Calculated properties

SnC2Si5 in P-42m
functional: r2SCAN meta-GGA
formation energy: 0.4 eV/atom

yttrium boride (YB) in No. 166, Ga atom occupying a B lattice site (Ga_B), substituted fraction x = 1/14
functional: r2SCAN+SOC
remark: doubtful: it includes the strain energy of another functional's geometry
substitution energy: 0.6 eV

IrAuSn4 in P4/mmm, (101) surface, 15.0 Å film
functional: r2SCAN+SOC
remark: doubtful: it includes the strain energy of another functional's geometry
surface energy: 0.5 J/m2

intermetallic Zn2Al7 in No. 162
functional: MACE-MPA-0 (machine-learned potential)
formation energy: 0.0 eV/atom

intermetallic ZrRhAg2 (100) in No. 139, t_film = 7.6 Å
functional: HSE06 hybrid DFT
density of states within about 0.2 eV of the Fermi level: 0.346 states/eV per atom

MnFe2Ga in Immm, (100) surface, 8.8 Å film
functional: DFT (PBEsol)
density of states within about 0.2 eV of the Fermi level: 0.940 states/eV per atom
spin polarisation near the Fermi level: 17.73 %
largest spin moment on one atom: 3.727 μB

molybdenum gallium oxide (MoGaO3) in No. 15, (001) slab, t_film = 7.8 Å
functional: DFT-LDA
remark: not the ground state
largest spin moment on one atom: 1.594 μB

intermetallic Rh2Pd (0001) in No. 164, t_film = 13.2 Å
functional: HISS+SOC
remark: doubtful: it includes the strain energy of another functional's geometry
surface energy: 2.4 J/m2

manganese bismuth selenide (MnBi2Se4) in No. 141, neutral Se vacancy (V_Se), 28-site supercell, all Δμ = 0 relative to the elemental phases
functional: r2SCAN meta-GGA
remark: doubtful: it includes the strain energy of another functional's geometry
formation energy: 1.9 eV

barium iridium rhodium boride (BaIrRhB2) in No. 119, (100) slab, t_film = 3.9 Å
functional: DFT-LDA
remark: doubtful
density of states within about 0.2 eV of the Fermi level: 0.596 states/eV per atom

intermetallic Sr2Pd6Ga in No. 12
functional: DFT (PBEsol)
bulk modulus: 104 GPa

intermetallic La3Ru2Sn7 in No. 10, Pb atom occupying a Sn lattice site (Pb_Sn) (site 3 of 4), substituted fraction x = 1/14
functional: DFT (PBEsol)
density of states within about 0.4 eV of the Fermi level: 0.635 states/eV per atom

orthorhombic-II hafnium oxide, Ag atom occupying a Hf lattice site (Ag_Hf), 12.5% Ag doping
functional: r2SCAN meta-GGA
lattice constant a: 5.611 Å
lattice constant b: 3.328 Å
lattice constant c: 6.461 Å
mean distance from the doped site to its 9 nearest neighbours: 2.395 Å
change in volume per atom: 1.494 %

intermetallic Pd5Bi2 in No. 2, neutral Pd antisite on the Bi site (Pd_Bi) (11-fold site), 28-atom supercell, Bi-rich conditions
functional: PET-MAD-S 1.6 (machine-learned potential)
formation energy: 1.3 eV

CaGa2SiN4 (100) in No. 121, t_film = 7.4 Å
functional: HSE06 hybrid DFT
electron affinity: 4.8 eV

magnesium lutetium scandium boride (MgLuScB6) in No. 187
functional: TM
volume: 10 Å³/atom

Zr4Cu3 in I4/mmm
functional: EAM (force field)
remark: without LO-TO splitting
highest zone-center phonon: 209 cm-1

Zr2Pd9Cu in P4/mmm, neutral Pd vacancy (site 4 of 4), 24-atom cell
functional: HSE12
density of states within about 0.4 eV of the Fermi level: 0.286 states/eV per atom

barium calcium niobium oxide (Ba4CaNb3O12) in No. 229, Ta atom occupying a Nb lattice site (Ta_Nb), substituted fraction x = 1/6
functional: r2SCAN meta-GGA
lattice constant a: 8.333 Å
mean distance from the doped site to its 6 nearest neighbours: 2.015 Å
change in volume per atom: 0.064 %

Ba3Bi4O12 in Im-3, neutral O vacancy, 38-atom cell, from the pure elements
functional: HSE06 hybrid DFT
remark: doubtful: it includes the strain energy of another functional's geometry
formation energy: 0.9 eV

Hf2FeIr in Fm-3m, Co substituting for Fe, 1 in 8
functional: PBEsol+DMFT
largest lasting moment of a d shell in the paramagnet: 1.061 μB
largest instantaneous moment of a d shell: 1.913 μB

intermetallic Y2Cu3InGa4 in No. 21, Sn atom occupying a Ga lattice site (Sn_Ga) (site 1 of 3), substituted fraction x = 1/12
functional: r2SCAN+SOC
remark: doubtful: it includes the strain energy of another functional's geometry
substitution energy: 0.4 eV

rubidium lithium bromide (RbLiBr2) in No. 129
functional: PET-OMat-S (machine-learned potential)
volume: 32 Å³/atom
lab value: RbLiBr2 (Cmcm): volume 31.56 Å³/atom (diffraction)

intermetallic Rh3Ni2CuAl6 in No. 12
functional: DFT (PBEsol)
density of states within about 0.4 eV of the Fermi level: 0.451 states/eV per atom

Mg2Cd2Se3Te in Cm, neutral Cd vacancy (next to 2 Se and 2 Te), 32-atom cell, from the pure elements
functional: HSE06 hybrid DFT
formation energy: 3.0 eV

ScTe in P4/nmm
functional: r2SCAN meta-GGA
lattice constant a: 4.028 Å
lattice constant c: 6.301 Å

intermetallic PdPb2 in No. 140
functional: SG4
density of states within about 0.2 eV of the Fermi level: 0.506 states/eV per atom

As2S5 in C2/c, Se substituting for S (site 2 of 3), 5% Se
functional: mBJ
calculated widest gap near the Fermi level: 1.876 eV
calculated gap between filled and empty levels: 1.876 eV
lab value: undoped As2S5 (amorphous): optical gap 2.2 eV (optical absorption edge)

iridium bismuth oxide (IrBiO4) in No. 2, neutral Bi vacancy (V_Bi), calculated in a cell of 36 atoms
functional: optPBE-vdW
density of states within about 0.4 eV of the Fermi level: 0.640 states/eV per atom

NbNi2Sn in Fm-3m, Ga substituting for Sn, 1 in 8
functional: r2SCAN+rVV10
remark: doubtful
density of states within about 0.4 eV of the Fermi level: 0.511 states/eV per atom

RbIrTe2 in R-3m, (11-20) surface, 6.2 Å film
functional: r2SCAN meta-GGA
work function: 3.3 eV

Ge2Bi2Se5 in P-3m1, sheet, 2 layers
functional: HSE06 hybrid DFT
calculated band gap: 0.9 eV